{"formula": "Au2GaBO4", "sg": "I-4, No. 82", "xc": "r²SCAN", "V/N [Å³/atom]": 11.5}
{"formula": "PdSc7Hf16N16", "sg": "Fmmm, No. 69", "xc": "GGA-PBEsol", "V/N [Å³/atom]": 13.7}
{"formula": "Sc5Hf5Ge6", "sg": "Amm2, No. 38", "xc": "r²SCAN", "V/N [Å³/atom]": 19.6}
{"formula": "SbB3O6", "sg": "C2", "xc": "r²SCAN", "V/N [Å³/atom]": 11.1}
{"formula": "ordered As2Se0.75S2.25", "sg": "P-1, No. 2", "xc": "HSE06+D3", "V/N [Å³/atom]": 21.4}
{"formula": "NiAs-type CrSb", "sg": "P63/mmc", "xc": "r²SCAN", "V/N [Å³/atom]": 20.9, "measured": "volume 19.88 Å³/atom (diffraction)"}
{"formula": "YRuSi", "sg": "P4/nmm, No. 129", "xc": "r²SCAN", "V/N [Å³/atom]": 19.2}
{"formula": "BaCaTi2O6", "sg": "Pmm2, No. 25", "xc": "r²SCAN", "V/N [Å³/atom]": 12.4}
{"formula": "TiNbSbO6", "sg": "P1, No. 1", "xc": "r²SCAN", "V/N [Å³/atom]": 13.3}
{"formula": "Hf8Zr2NiSb5", "sg": "I422", "xc": "r²SCAN", "V/N [Å³/atom]": 20.9}
{"formula": "Cu16Ga15MoSe24S8", "sg": "P1", "xc": "r²SCAN", "V/N [Å³/atom]": 21.0}
{"formula": "Zr8C5", "sg": "R-3m", "xc": "r²SCAN", "V/N [Å³/atom]": 16.1}
{"formula": "TiMo7S16", "sg": "Cm, No. 8", "xc": "r2SCAN+D4", "V/N [Å³/atom]": 18.1}
{"formula": "Pd3Sb", "sg": "Pmma, No. 51", "xc": "r²SCAN", "V/N [Å³/atom]": 16.2}
{"formula": "PbTb5Te4", "sg": "I4/m", "xc": "r2SCAN+rVV10", "V/N [Å³/atom]": 29.5}
{"formula": "PbZr7O16", "sg": "P1, No. 1", "xc": "r²SCAN", "V/N [Å³/atom]": 11.6}
{"formula": "Sc3AsTe2", "sg": "C2/m, No. 12", "xc": "GGA-PBEsol", "V/N [Å³/atom]": 22.9}
{"formula": "AuTi5N4", "sg": "P63/mmc, No. 194", "xc": "GGA-PBEsol", "V/N [Å³/atom]": 10.8}
{"formula": "CaLa2Sb2", "sg": "I4/mmm, No. 139", "xc": "r²SCAN", "V/N [Å³/atom]": 33.7}
{"formula": "DyCoGa", "sg": "Pnma, No. 62", "xc": "r²SCAN", "V/N [Å³/atom]": 17.9}
{"formula": "CsAuTe", "sg": "Pmma, No. 51", "xc": "r2SCAN+rVV10", "V/N [Å³/atom]": 39.0, "measured": "volume 39.55 Å³/atom (diffraction)"}
{"formula": "Na4P2S6", "sg": "C2/m", "xc": "r²SCAN", "V/N [Å³/atom]": 22.5}
{"formula": "double perovskite calcium magnesium tungstate", "xc": "HSE", "V/N [Å³/atom]": 11.6, "measured": "volume 11.60 Å³/atom (293 K, diffraction)"}
{"formula": "Fe2NiPt4Cu", "sg": "P4mm, No. 99", "xc": "r²SCAN", "V/N [Å³/atom]": 13.6}